Simulation summary

Compound & Symmetry & Method & Remark & Theoretical energy band gap [eV] & measured \\
\hline
Y$_{6}$C$_{2}$Se$_{3}$S & C2/m & HSE06 & - & 0.0 & - \\
InTiSe2 & P-6m2 & HSE06 & - & 0.0 & - \\
Ag$_{3}$InBr$_{2}$F$_{6}$ & C2/m & HSE06 & - & 0.2 & - \\
Cs6AuBr2Cl3 & C2/m & HSE06 & - & 4.0 & - \\
Li3Cr2UTe6 & C2/m & HSE06 & - & 0.0 & - \\
Ra2LaCu2TaO8 & P4/mmm & HSE06 & - & 2.5 & - \\
Ti2RhSn & P4/mmm & r²SCAN & - & 0.0 & - \\
Na$_{2}$BaSnS$_{4}$ & I$\bar{4}$2m & HSE06 & - & 3.6 & Na2BaSnS4 (tetragonal, I-42d): band gap 3.27 eV (single crystal) \\
TiS3 & Cmcm & GW (G0W0@r2SCAN) & - & 1.0 & TiS3 (P21/m): band gap 0.9 eV (77 K, photocurrent spectroscopy) \\
La$_{2}$ThSe$_{5}$ & Pnma & HSE06 & - & 1.8 & - \\
Ca$_{2}$Rh$_{2}$Ga$_{3}$ & C2/m & r²SCAN & - & 0.0 & - \\
CuGaF$_{5}$ & Immm & r2SCAN+U & - & 3.2 & - \\
silver hydrosulfide & Aem2 & HSE06 & - & 2.4 & - \\
RbAgS & Cmcm & HSE06 & - & 3.0 & - \\
double perovskite LiBa$_{2}$OsO$_{6}$ & - & HSE06 & - & 1.1 & - \\
EuBi$_{3}$O$_{4}$Br$_{4}$ & P4mm & HSE06 & - & 1.3 & - \\
SrCo$_{3}$(PO$_{4}$)$_{3}$ & Imma & r2SCAN+U & - & 0.5 & - \\
Ba$_{2}$EuBiO$_{6}$ & P$\bar{1}$ & HSE06 & - & 3.4 & - \\
AgNb$_{3}$O$_{8}$ & Cm & r²SCAN & - & 2.2 & - \\
ordered K$_{0.8}$Na$_{0.2}$I & R$\bar{3}$m & HSE06 & - & 4.9 & - \\
La$_{2}$MgGe$_{2}$ & P4/mbm & r²SCAN & - & 0.0 & - \\
V$_{2}$WO$_{8}$ & Cm & GW (G0W0@r2SCAN) & - & 2.7 & - \\
Ag$_{7}$Au$_{3}$In$_{2}$ & Cmmm & r²SCAN & - & 0.0 & - \\
TlAgIrF6 & C2 & HSE06 & - & 2.0 & - \\
Sc2PTe & R-3m & r²SCAN & - & 0.0 & - \\
RbCoFeF$_{6}$ & P$\bar{1}$ & r2SCAN+U & - & 1.8 & - \\
samarium hydroxide sulfate & P2$_{1}$/c & HSE06 & 4f levels left out & 7.5 & - \\
K2Ga2Sb2O7 & P-3m1 & r²SCAN & - & 3.7 & - \\
Am$_{2}$(CO$_{3}$)$_{2}$(C$_{2}$O$_{4}$)·2H$_{2}$O & Amm2 & HSE06 & - & 3.4 & - \\
AcRuO$_{4}$Cl & C2/m & HSE06 & - & 2.4 & - \\
Ba$_{8}$NiAu$_{2}$ & C2/m & r²SCAN & - & 0.0 & - \\
AlSiP & P3m1 & HSE06 & - & 1.6 & - \\